Computed values

GGA-PBEsol predicts that B incorporated on the C sublattice (BC) (site 4 of 4) in C4MoSi3 [P3m1] (substitution level 1/16) has a lattice constant a of 3.109 Å, a lattice constant c of 10.57 Å, a mean distance from the doped site to its 4 nearest neighbours of 1.929 Å and a change in volume per atom of 1.278 %.
PET-OMat-S (machine-learned potential) predicts that a neutral native Te interstitial (Te_i) in Pb3CdTe4 (lead cadmium telluride) [R-3m] (32-atom cell, chemical potentials of the pure elements) has a formation energy of 1.67 eV.
LDA predicts that L10 NiCu [P4/mmm] has a mean Fermi velocity of 2.993 10⁵ m/s.
LDA gives a neutral vacancy on the B sublattice (VB) in AlB2P3 [Cmc2_1] (periodic cell with 72 atoms) (remark: doubtful: the moment doesn't fit the electron count, so bands are partly filled on this k-mesh) a net spin moment of the cell of 0.845 μB and a largest spin moment on one atom of 0.217 μB.
PBE+D2 gives a nanosheet of 1T-Te2Ti (4 ML) a density of states within about 0.2 eV of the Fermi level of 0.479 states/eV per atom.
GGA-PBEsol predicts that P substituting for N (site 3 of 3) in Zr2Ti3N5 [R-3m] (6.67% P) has a lattice constant a of 3.121 Å, a lattice constant c of 38.08 Å, a mean distance from the doped site to its 6 nearest neighbours of 2.400 Å and a change in volume per atom of 3.840 %.
GGA-PBE gives W substituting for V (8-fold site) in V5Si3 [P63/mcm] (1 in 20) (remark: doubtful) a net spin moment of the cell of 0.946 μB.
GGA-PBEsol predicts that SiCO4 [C2221] has a mean electron effective mass of 0.57 m_e.
r²SCAN predicts that Se incorporated on the Br sublattice (SeBr) in BrClN2Th2 [P2_1/m] (substitution level 1/4) has a lattice constant a of 7.308 Å, a lattice constant b of 4.092 Å, a lattice constant c of 8.190 Å, a mean distance from the doped site to its 18 nearest neighbours of 3.547 Å and a change in volume per atom of -0.819 %.
r²SCAN gives CoNiSi4 [C2/m] a density of states within about 0.4 eV of the Fermi level of 0.162 states/eV per atom.
MACE-MPA-0 (machine-learned potential) gives Ge incorporated on the Al sublattice (GeAl) in AlAsGa2P2 [P3m1] (substitution level 1/4) a substitution energy of 1.15 eV.
GGA-PBEsol gives As4BVZn2 [I-4] (remark: doubtful: the cell is unstable against strain in DFT) an elastic constant C11 of 87.78 GPa, an elastic constant C12 of 80.56 GPa, an elastic constant C13 of 75.70 GPa, an elastic constant C33 of 119.1 GPa and an elastic constant C44 of -4.82 GPa.
GGA-PBEsol predicts that a neutral vacancy on the O sublattice (VO) (site 1 of 2) in HfO8Si2Zr [I-4] (periodic cell with 24 atoms) has a largest shift of a host atom of 0.212 Å.
optB88-vdW gives N incorporated on the O sublattice (NO) (next to 2 Ta) in K2O6SbTa [P4/mmm] (8.33% N substitution) a net spin moment of the cell of 1.031 μB and a largest spin moment on one atom of 0.757 μB.
In the lab, GeSe (orthorhombic (GeS-type, Pnma)) shows an ionisation energy of 5.47 eV (photoemission). optB88-vdW predicts that a nanosheet of orthorhombic GeSe (3 ML) has an ionization energy of 5.03 eV.
Experimentally, the (110) surface of SeZn (F-43m) has an electron affinity of 4.12 eV ((110) face, photoemission ionisation energy minus band gap). PBEsol+D3(BJ) gives the (110) facet of zinc blende SeZn [F-43m] (14.2 Å slab) an electron affinity of 4.18 eV.
PBE+SOC predicts that the (100) facet of matlockite (ClFPb) [P4/nmm] (10.2 Å slab) has an ionization energy of 6.45 eV.
AM05 predicts that a neutral vacancy on the Si sublattice (VSi) (site 2 of 3) in C2SiTa [P3m1] (periodic cell with 36 atoms) has a density of states within about 0.4 eV of the Fermi level of 0.391 states/eV per atom.
GGA-PBE gives the (11-20) surface of Hg2SSe [P3m1] (8.5 Å film) an electron affinity of 4.57 eV.
AM05 gives a (100) slab of intermetallic TiAl4 (thickness ≈ 11 Å, indexed as {210} in the underlying cubic cell, Ru substituted for the outermost Al) a work function of 4.05 eV.
SevenNet-l3i5 (machine-learned potential) predicts that Li substituting for Mg in MgSiN2 [R-3m] (1 in 7) has a substitution energy of 0.84 eV.
revPBE predicts that AsO3Rb [Pm-3m] has a volume of 12.7 Å³/atom.
As measured, Cs2TeCl6 (Fm-3m) has an optical gap of 2.51 eV (powder, optical absorption edge). HSE06@PBE predicts that vacancy-ordered double perovskite Cs2TeCl6 [Fm-3m] has a calculated band gap of 3.42 eV.
LDA predicts that InAlN2 (indium aluminum nitride) [Pmc2_1] has a density of 5.648 g/cm³, a mean distance to the nearest neighbour of 1.945 Å, a lattice constant a of 3.271 Å, a lattice constant b of 5.716 Å, a lattice constant c of 5.339 Å and a mean distance from Al to its 4 nearest neighbours of 1.897 Å.
PBE+D3(BJ) gives HfZrSn2S8 [P3m1] a lattice constant a of 3.641 Å and a lattice constant c of 23.27 Å.
r²SCAN+D3(BJ) predicts that CuGaSSe [P3m1] has a density of states within about 0.4 eV of the Fermi level of 0.215 states/eV per atom.
PET-MAD-S 1.6 (machine-learned potential) predicts that Ti2NbN3 (titanium niobium nitride) [I4/mmm] has a volume of 10.0 Å³/atom.
LDA gives Mn incorporated on the Zn sublattice (MnZn) (next to 1 S and 3 Te) in Cd3S4TeZn2 [Cm] (substitution level 1/6) a substitution energy of 1.45 eV.
PBE+D3(BJ) gives a nanosheet of β-GaS (4 ML) a mean distance to the nearest neighbour of 2.341 Å, a height between the outermost atoms of 27.70 Å and a mean spacing of the layers of 7.689 Å.
GGA-PBE gives the (11-20) facet of NaCaLaI6 (sodium calcium lanthanum iodide) [P312] (11.9 Å slab) a surface energy of 0.15 J/m2.
LDA predicts that GeN8Si2Sn2Zr [Pm] (remark: doubtful: it includes the strain energy of another functional's geometry) has a formation energy of -0.68 eV/atom.
GGA-PBE gives the (11-20) facet of HfMoN2 (hafnium molybdenum nitride) [P-6m2] (3.6 Å slab) a mean distance to the nearest neighbour of 2.044 Å, a distance between the film's outermost nuclei of 2.420 Å and a shortest distance between two atoms of 2.020 Å.